{"formula": "B2 PdAl", "sg": "Pm-3m", "xc": "DFT (r2SCAN)", "atomic volume [Å³ per atom]": 14}
{"formula": "NiS", "sg": "P42/mmc", "lab value": "NiS (R3m): volume = 13.96 Å³/atom (diffraction)", "xc": "PET-OMat-S (machine-learned potential)", "atomic volume [Å³ per atom]": 16}
{"formula": "Sb", "sg": "P6/mmm", "lab value": "Sb (R-3m): volume = 30.20 Å³/atom (diffraction)", "xc": "PET-OMAD-S (machine-learned potential)", "atomic volume [Å³ per atom]": 28}
{"formula": "SrAl2HfO6", "sg": "P-3m1", "xc": "MACE-MPA-0 (machine-learned potential)", "atomic volume [Å³ per atom]": 12}
{"formula": "SiGe", "sg": "Imm2", "case": "under biaxial strain of -1% in the (001) plane", "xc": "Tersoff (force field)", "atomic volume [Å³ per atom]": 21}
{"formula": "CoAgAl", "sg": "P3m1", "xc": "DFT (r2SCAN)", "atomic volume [Å³ per atom]": 14}
{"formula": "ScCuCr2S4", "sg": "P4/mmm", "case": "under 5 GPa", "xc": "MACE-MPA-0 (machine-learned potential)", "atomic volume [Å³ per atom]": 16}
{"formula": "Ba3Zr2SnO9", "sg": "Cmmm", "case": "under 10 GPa", "xc": "rigid-ion Morse (force field)", "atomic volume [Å³ per atom]": 14}
{"formula": "Fe2Pt3", "sg": "I4/mmm", "xc": "DFT (PBE)", "atomic volume [Å³ per atom]": 14}
{"formula": "cubic GeSe", "lab value": "GeSe (Pnma): volume = 22.57 Å³/atom (diffraction)", "xc": "SevenNet-l3i5 (machine-learned potential)", "atomic volume [Å³ per atom]": 23}
{"formula": "Si5C4Ge", "sg": "Imm2", "xc": "DFT (r2SCAN)", "atomic volume [Å³ per atom]": 12}
{"formula": "wurtzite GaAs", "sg": "P63mc", "case": "[0001] axis strained uniaxially by +0.75%", "lab value": "unstrained GaAs (F-43m): volume = 22.59 Å³/atom (diffraction)", "xc": "DFT (PBE)", "atomic volume [Å³ per atom]": 24}